First-principles data

compound	symmetry	system	theory	remark	result	experiment
Ge3 N8 Si3	R-3m	-	PET-MAD-S 1.6+D3(BJ) (machine-learned potential)	without LO-TO splitting	highest-frequency Γ mode without LO–TO splitting 946 cm^-1	-
Fe6GeSi	P4/mmm	-	DFT-PBE	-	a-axis lattice constant 3.617 Å; lattice parameter c 7.220 Å; crystal density 7.659 g/cc; mean nearest-neighbour distance 2.537 Å; shortest center-to-vertex distance in the Fe coordination polyhedron 2.530 Å; longest center-to-vertex distance in the Fe coordination polyhedron 2.580 Å	-
Co1 Cu1 Sn2	P-3m1	-	DFT-r2SCAN	-	near-Fermi-level density of states (DOS, window half-width ≈ 0.2 eV) 0.598 states/eV per atom; mean magnitude of the group velocity on the Fermi surface 5.795 10⁵ m/s	-
As5 Bi1 Se2 Te7	-	2D sheet	DFT-r2SCAN	doubtful: two programs disagree under PBEsol	directionally averaged hole effective mass (harmonic mean) 0.356 m_0	-
BaSrHf2O6	Amm2	+2% biaxial strain in the (001) plane, other dimensions held	SevenNet-0 (machine-learned potential)	-	E_strained − E_unstrained 13.48 meV atom⁻¹; mean biaxial stress (tension positive) 7.109 GPa	-
Nb1 O6 Pb2 Zr1	P4/mmm	-	DFT (LDA)	doubtful: it includes the strain energy of another functional's geometry	formation energy from the elements -2.50 eV/atom	-
WZrSe4	P3m1	-	rev-vdW-DF2	-	crystal density 7.186 g/cc; mean nearest-neighbour distance 2.625 Å; a-axis lattice constant 3.552 Å; lattice parameter c 12.50 Å; mean distance between the zirconium site and the 6 closest atoms 2.663 Å	-
rubidium hexachlorozirconate	Fm-3m	on the lattice of Cs2ZrCl6	DFT-PBE	-	computed lowest direct bandgap 3.689 eV	-
cuprite-type Ag2O	Pn-3m	-	PBE+D3	doubtful	mean atomic volume 18.4 Å3/atom	volume = 17.50 Å³/atom (diffraction)
Al1 Ga1 O4 Zn1	R3m	+2.25% shear strain between [11-20] and [1-100]	DFT-PBEsol	-	computed bandgap energy 1.86 eV	-
zirconium diselenide	-	2D sheet	DFT (LDA)	-	valence band maximum below the vacuum level 5.72 eV	-
Ga2ScAlO6	R3	-	DFT-PBE	doubtful	directionally averaged hole effective mass (harmonic mean) 2.205 m_0	-
Ga1 In1 N2	Pmc2_1	+1.5% uniaxial strain along [010]	PET-MAD-S 1.6 (machine-learned potential)	-	wavenumber of the lowest-lying optical phonon at the Brillouin zone centre (negative if imaginary) 91.45 cm^-1	-
C2 Hf1 Si1	P3m1	-	PW91	-	computed bandgap energy 0.67 eV	-
N3 Nb1 Ta1 Zr1	Imm2	-	DFT-r2SCAN	-	near-Fermi-level density of states (DOS, window half-width ≈ 0.2 eV) 0.327 states/eV per atom	-
ZrAsBr	-	sheet, +1.2% uniaxial strain in its plane, at right angles to a shortest lattice vector	PBE0@PBE	doubtful	valence band maximum below the vacuum level 5.77 eV	-
rhombohedral lanthanum aluminate	-	+1.6% biaxial strain in the (0001) plane	optB88-vdW	doubtful	directionally averaged hole effective mass (harmonic mean) 1.116 m_0	-
Ba1 Mn1 Pb1 Sb1	Imm2	-	MACE-MPA-0 (machine-learned potential)	-	mean atomic volume 32.3 Å3/atom	-
Re1 S4 Ti1	P-6m2	-	PBE+D3(BJ)	-	near-Fermi-level density of states (DOS, window half-width ≈ 0.2 eV) 0.624 states/eV per atom; spin polarisation in the vicinity of the Fermi level 36.88 %; highest spin magnetic moment among all atomic sites 0.335 μB	-
As1 Co3 Mn3 P1 Sb1	P-6	at 5 GPa	DFT-PBE	-	magnetic moment 1.05 Bohr magnetons per atom	-
Ba1 Fe1 Ge9 Rh1	C2/c	-	DFT-PBE	-	highest spin magnetic moment among all atomic sites 0.590 μB	-
MgCu2-type SrAl2	Fd-3m	-	DFT-PBEsol	-	wavenumber of the lowest-lying optical phonon at the Brillouin zone centre (negative if imaginary) 131.2 cm^-1	-
Cu2 La1 Sb4 Y1	P4mm	+2.4% uniaxial strain along [100]	DFT-PBE	-	near-Fermi-level density of states (DOS, window half-width ≈ 0.2 eV) 0.331 states/eV per atom	-
PNbC2	P63mc	-	PBE+D3(BJ)	-	formation energy from the elements 0.34 eV/atom	-